{"compound": "tetragonal TiVC2", "space_group": "P4/mmm", "method": "PBEsol", "incompressibility [GPa]": 296}
{"compound": "MgGeS3", "space_group": "R-3", "method": "PBEsol", "incompressibility [GPa]": 77}
{"compound": "B2 CsBr", "system": "at 4 GPa", "lab value": "CsBr (Pm-3m) at ambient pressure: bulk modulus = 15.8 GPa (295 K, average of room-temperature measurements in Landolt-Börnstein)", "method": "PET-OMAD-S (machine-learned potential)", "incompressibility [GPa]": 35}
{"compound": "tetragonal TiMo2Pt", "space_group": "P42/mmc", "method": "PET-MAD-S 1.6 (machine-learned potential)", "incompressibility [GPa]": 206}